{"compound": "Rb3Na2Br5", "space_group": "I4/mmm", "method": "HSE06", "theoretical direct band gap [eV]": 4.958}
{"compound": "α-lithium aluminate", "space_group": "R-3m, rhombohedral", "system": "(0001) in-plane biaxial strain of +2.4%, no out-of-plane cell relaxation", "method": "PBEsol", "lowest zone-centre optic mode frequency (negative when imaginary) [1/cm]": 228.0, "⟨ε∞⟩": 3.155, "static refractive index n(0) averaged over directions": 1.776, "optical birefringence (extraordinary minus ordinary)": -0.071, "experiment": "unstrained LiAlO2 (phase not stated): refractive index 1.6223 (at 589 nm, middle principal value)"}
{"compound": "rock-salt rubidium bromide", "system": "at 2 GPa", "method": "LAK", "mean atomic volume [Å³/atom]": 37.1, "experiment": "RbBr (Fm-3m) at ambient pressure: volume 40.65 Å³/atom (diffraction)"}
{"compound": "monoclinic ordered In0.25Ga0.75Se", "space_group": "Cm, monoclinic", "system": "uniaxial [100] strain of +2.25%, laterally clamped", "method": "PBE+D3(BJ)", "directionally averaged hole effective mass (harmonic mean) [m0]": 0.216, "strain energy [meV per atom]": 1.058, "uniaxial stress (tension positive) [GPa]": 0.650}
{"compound": "monoclinic TaVO5", "space_group": "P21/m, monoclinic", "system": "under uniaxial strain of +1% in the [100] direction", "method": "PBEsol", "me* [m0]": 2.38}
{"compound": "orthorhombic W2TaSi6", "space_group": "Fmmm, orthorhombic", "method": "PBE", "crystallographic density Dx [g cm⁻³]": 9.414, "avg. NN distance rNN [Å]": 2.639, "cell length a [Å]": 4.599, "lattice constant b [Å]": 7.976, "c lattice constant [Å]": 13.79, "average of the 10 shortest interatomic distances from the Ta site [Å]": 2.659}
{"compound": "trigonal HfMoN2", "space_group": "P3m1, trigonal", "method": "MACE-MPA-0 (machine-learned potential)", "mean atomic volume [Å³/atom]": 11.2}
{"compound": "Zn2NBr", "system": "sheet, +1% biaxial strain in its plane", "method": "PBE", "strain energy [meV per atom]": 1.885, "average in-plane stress σ2D (+ tensile, − compressive) [N/m]": 1.123}
{"compound": "Si3Ge", "space_group": "P-4m2", "method": "r²SCAN+rVV10", "mean atomic volume [Å³/atom]": 20.6}
{"compound": "orthorhombic NaLiB2Br8", "space_group": "Amm2, orthorhombic", "method": "PET-MAD-S 1.6 (machine-learned potential)", "mean atomic volume [Å³/atom]": 32.2}
{"compound": "TaW2CuAl7", "space_group": "Cm", "method": "PET-OMAD-S (machine-learned potential)", "mean atomic volume [Å³/atom]": 14.8}
{"compound": "cubic HgTe (mercury telluride)", "space_group": "F-43m, cubic", "method": "LDA", "mean atomic volume [Å³/atom]": 33.2, "experiment": "volume 34.01 Å³/atom (diffraction)"}